When calcite lutetium borate in R-3c (-1% equibiaxial strain in (0001)) is calculated with PBE+D3(BJ), the atomic volume is 11 Å³ per atom. In experiments on unstrained LuBO3 (R-3c), the volume is 11.31 Å³/atom (diffraction).

We ran DFT (PBE) on monoclinic NbTi3O8 in P2/m (-1% equibiaxial strain in (010)) and found that its atomic volume is 11 Å³ per atom.

We ran hybrid DFT (HSE06) on an ultrathin sheet of ordered In0.5Ga0.5Se (remark: doubtful) and found that its electron affinity (EA) is 4.2 eV.

We ran DFT (r2SCAN) on Si2CGe in I-42d (remark: without LO-TO splitting) and found that its highest Γ-point phonon frequency is 701 cm-1.